- BiTe2 [C2/m, #12]: DFT-HSE06 calculated minimum direct band gap 0.812 eV
- AuTlBr4 [C2/m, #12], (010)-plane biaxial strain: -2.25%, cell clamped out of plane: DFT-HSE06 calculated minimum direct band gap 1.502 eV
- Bi2O2ClI [P4mm, #99]: HSE12s calculated minimum direct band gap 2.842 eV
- Sn2HfSiO6 [R3, #146], (0001)-plane biaxial strain: -2%: DFT-HSE06 calculated minimum direct band gap 4.176 eV
- SrMg2Ti2O7 [Imm2, #44]: DD-RSH-CAM calculated minimum direct band gap 6.063 eV
- Ca6Si2O [Fm-3m, #225]: DFT-HSE06 calculated minimum direct band gap 0.855 eV
- SnSTe [I212121, #24]: r2SCAN+D3(BJ)+SOC calculated minimum direct band gap 1.138 eV
- Ga7N2P2As3 [R3m, #160]: PBE0 (remark: doubtful: the k-points may have missed a band edge, or a crossing of bands) calculated minimum direct band gap 0.458 eV
- CdS (cadmium sulfide) [P42/mnm, #136], [110] axis strained uniaxially by -1.2%: TASK calculated minimum direct band gap 2.836 eV [expt.: unstrained CdS (P63mc): band gap = 2.4 eV (295 K)]
- Te2SeSO8 [Cm, #8], (010)-plane biaxial strain: +1%: DFT-HSE06 calculated minimum direct band gap 4.409 eV
- YNaO2 [R-3m], on the lattice of YCuO2: r2SCAN+D3(BJ)-ATM calculated minimum direct band gap 2.443 eV
- Rb2KTcO4 [I-4, #82]: DFT-r2SCAN calculated minimum direct band gap 1.384 eV
- MgCu2S2 [P-3m1, #164]: DD-RSH-CAM calculated minimum direct band gap 2.648 eV
- GaAl2P3 [Pmn21]: rVV10 calculated minimum direct band gap 1.565 eV
- YScGe2O7 [C2, #5], (001)-plane biaxial strain: -2.4%, cell clamped out of plane: mBEEF calculated minimum direct band gap 5.197 eV
- Mg2CdZn2Te5 [R3m, #160]: DD-RSH-CAM+SOC calculated minimum direct band gap 2.200 eV
- Ba2CaB2O6 [R-3m, #166]: DFT-r2SCAN calculated minimum direct band gap 4.993 eV
- In5GaSe3S3 [P3m1], +2.25% biaxial strain in the (0001) plane, other dimensions held: rMGGAC calculated minimum direct band gap 1.367 eV
- 2H-ScCuO2 [P63/mmc, #194], pressurized to 7.5 GPa: DFT-PBEsol calculated minimum direct band gap 2.302 eV [expt.: ScCuO2 (3-layer polytype, R-3m) at ambient pressure: optical gap = 3.88 eV (powder, UV-vis absorption spectra)]
- In3PO7 [R3m]: DD-RSH-CAM calculated minimum direct band gap 5.751 eV
- Cs2YbCl4 [I4/mmm, #139], pressurized to 3 GPa: M06-HF (remark: 4f levels left out) calculated minimum direct band gap 11.12 eV
- Rb2PdF3Cl [Amm2]: DFT-PBEsol calculated minimum direct band gap 1.695 eV
- HgZn3SeTe3 [Pmm2, #25], shear strain of +1.12% between the [100] and [010] directions: optB88-vdW calculated minimum direct band gap 0.215 eV
- La2LuScO6 [P21/c, #14]: PBE0 calculated minimum direct band gap 6.851 eV
- Ba2NF [R-3m], at 8 GPa: DFT-HSE06 calculated minimum direct band gap 1.603 eV
- ZnSiPSb [I212121, #24], with the lattice vectors of ZnSiPAs: DFT-HSE06 calculated minimum direct band gap 0.919 eV
- CsSrF3 (cesium strontium fluoride) [R-3c, #167]: DFT-HSE06 calculated minimum direct band gap 8.493 eV
- ZrAs2O6F2 [P-3m1, #164]: GAM calculated minimum direct band gap 3.969 eV
- Al2Se3 [Cc]: HLE16 calculated minimum direct band gap 2.428 eV [expt.: band gap = 3.1 eV]
- V2MoO8 [Cmm2, #35], [001] axis strained uniaxially by -1%: CAM-B3LYP calculated minimum direct band gap 5.622 eV
- CdZn2Te3 [Cc], +0.75% biaxial strain in the (001) plane: DFT-HSE06 calculated minimum direct band gap 1.859 eV
- Ca2Ga2Se5 [P-3m1], on the lattice of Ca2Al2Se5: M06-SX calculated minimum direct band gap 1.206 eV